Computed values

According to HSE06, Ag substituting for Al in ZnAl2O4 spinel [Fd-3m] (1 in 8) has a computed widest gap near the Fermi level of 1.715 eV, a computed gap between filled and empty levels of 1.490 eV, a net spin moment of the cell of 2 μB and a largest spin moment on one atom of 0.832 μB.

According to HSE06, P<sub>Se</sub> in rhombohedral YAgOSe [R-3m] (1 in 8) (remark: doubtful) has a computed widest gap near the Fermi level of 1.075 eV, a net spin moment of the cell of 0.000 μB and a largest spin moment on one atom of 0.000 μB.

According to LDA, S<sub>Se</sub> (site 2 of 4) in hexagonal ordered In<sub>0.5</sub>Ga<sub>0.5</sub>Se [P-6m2] (1 in 24) has a computed widest gap near the Fermi level of 0.310 eV and a computed gap between filled and empty levels of 0.310 eV.

At the PBEsol level, Au<sub>Cd</sub> in tetragonal KNaCdSnS<sub>4</sub> [I-4] (1 in 4) (remark: doubtful) shows a computed widest gap near the Fermi level of 0.860 eV.

As measured, ZrSiO4 (I41/amd) has a band gap of 7.1 eV (estimate from synchrotron-excited luminescence spectra). According to N12, reidite (zirconium(IV) silicate) [I4<sub>1</sub>/a] has a computed widest gap near the Fermi level of 4.212 eV and a computed gap between filled and empty levels of 4.212 eV.

Experiment gives Al2O3 (α, corundum, R-3c) a band gap of 8.75 eV. According to HSE06, Al2O3 [P63/mmc] has a computed widest gap near the Fermi level of 6.239 eV and a computed gap between filled and empty levels of 6.239 eV.

At the HSE06 level, V<sub>O</sub><sup>0</sup> in monoclinic Rb<sub>4</sub>IrO<sub>4</sub> [C2/m] (36-atom cell) (remark: doubtful) shows a computed widest gap near the Fermi level of 0.842 eV.

According to M11, In<sub>Bi</sub> in tetragonal LaCu<sub>2</sub>BiO<sub>2</sub>Se<sub>2</sub> [P4mm] (1 in 4) has a computed widest gap near the Fermi level of 5.506 eV and a computed gap between filled and empty levels of 5.506 eV.

At the HISS level, V<sub>O</sub><sup>0</sup> (next to 1 Co, 1 Fe and 2 Ni) in orthorhombic CoFeNiO<sub>4</sub> [Imma] (28-atom cell) shows a computed widest gap near the Fermi level of 2.180 eV, a computed gap between filled and empty levels of 2.180 eV, a net spin moment of the cell of 28 μB and a largest spin moment on one atom of 4.045 μB.

Experimentally, undoped InS (orthorhombic, Pnnm) has a band gap of 2.11 eV (single crystal, 10 K, optical absorption). At the HISS level, Ti substituting for In in InS [Pnnm] (25% Ti) (remark: doubtful) shows a computed widest gap near the Fermi level of 1.159 eV.

Experiment gives undoped LaAlO3 (R-3c) a band gap of 5.6 eV (single crystal, optical measurement). At the HSE06 level, Ru<sub>Al</sub> in rhombohedral lanthanum aluminum oxide [R-3c] (1 in 8) (remark: doubtful) shows a computed widest gap near the Fermi level of 2.182 eV.

According to HSE06, Sn<sub>V</sub> (10-fold site) in orthorhombic SrV<sub>3</sub>O<sub>7</sub> [Pmmn] (1 in 12) has a computed widest gap near the Fermi level of 3.623 eV, a computed gap between filled and empty levels of 3.623 eV, a net spin moment of the cell of 11 μB and a largest spin moment on one atom of 0.774 μB.

As measured, Mo3Se4 (R-3) has a band gap of 0 eV (Chevrel phase, a metal, no gap). At the r2SCAN+D3(BJ) level, Mo3Se4 [R-3] shows a computed widest gap near the Fermi level of 1.020 eV and a computed gap between filled and empty levels of 0.000 eV.

At the LDA level, Mg<sub>i</sub><sup>0</sup> in monoclinic Mg<sub>2</sub>Cd<sub>3</sub>Zn<sub>3</sub>O<sub>8</sub> [Pm] (32-atom cell) shows a computed widest gap near the Fermi level of 0.485 eV and a computed gap between filled and empty levels of 0.485 eV.

At the PBE0 level, Lu<sub>Sc</sub> in monoclinic ScInTe<sub>3</sub> [Cc] (1 in 6) shows a computed widest gap near the Fermi level of 1.804 eV and a computed gap between filled and empty levels of 1.804 eV.

At the GW (G₀W₀@PBE) level, a neutral Cd-on-Sr antisite in Cs2SrCdCl6 [Fm-3m] (40-atom cell) shows a computed widest gap near the Fermi level of 5.341 eV and a computed gap between filled and empty levels of 5.341 eV.

Experimentally, undoped MgSiAs2 (I-42d) has a band gap of 1.83 eV. According to rev-vdW-DF2, Sn<sub>Mg</sub> in chalcopyrite magnesium silicon arsenide [I-42d] (1 in 10) has a computed widest gap near the Fermi level of 0.697 eV and a computed gap between filled and empty levels of 0.000 eV.

At the revPBE0 level, tetragonal magnesium germanium diarsenide (MgGeAs<sub>2</sub>) [I-42d] shows a computed widest gap near the Fermi level of 2.145 eV and a computed gap between filled and empty levels of 2.145 eV.

As measured, undoped Ag2CO3 (monoclinic, P21/m) has a band gap of 2.5 eV. At the r2SCAN level, Lu<sub>Ag</sub> in monoclinic disilver carbonate (1 in 12) shows a computed widest gap near the Fermi level of 0.896 eV and a computed gap between filled and empty levels of 0.896 eV.

In experiments on WS2 (P63/mmc), the band gap is 1.4 eV (layered van der Waals crystal, 300 K, ionic liquid-gated ambipolar transistor transfer curves). At the r2SCAN+rVV10 level, tungstenite (tungsten(IV) sulfide) [P6<sub>3</sub>/mmc] shows a computed widest gap near the Fermi level of 1.106 eV and a computed gap between filled and empty levels of 1.106 eV.

At the LDA level, In<sub>Sn</sub> in monoclinic SnZrBr<sub>6</sub> [C2/m] (1 in 4) (remark: doubtful: the moment doesn't fit the electron count, so bands are partly filled on this k-mesh) shows a computed widest gap near the Fermi level of 0.857 eV and a computed gap between filled and empty levels of 0.000 eV.

At the MS-PBEl level, NiBaO3 [P63mc, No. 186] shows a computed widest gap near the Fermi level of 1.820 eV and a computed gap between filled and empty levels of 1.820 eV.

At the HSEsol level, Cl<sub>O</sub> in orthorhombic RbAgO<sub>2</sub> [Cmcm] (1 in 16) shows a computed widest gap near the Fermi level of 1.739 eV, a computed gap between filled and empty levels of 1.739 eV, a net spin moment of the cell of 1 μB and a largest spin moment on one atom of 0.406 μB.

According to HSE06, MnPt3O6 [Cmmm] (remark: not the ground state) has a computed widest gap near the Fermi level of 1.163 eV, a computed gap between filled and empty levels of 1.163 eV and a largest spin moment on one atom of 4.595 μB.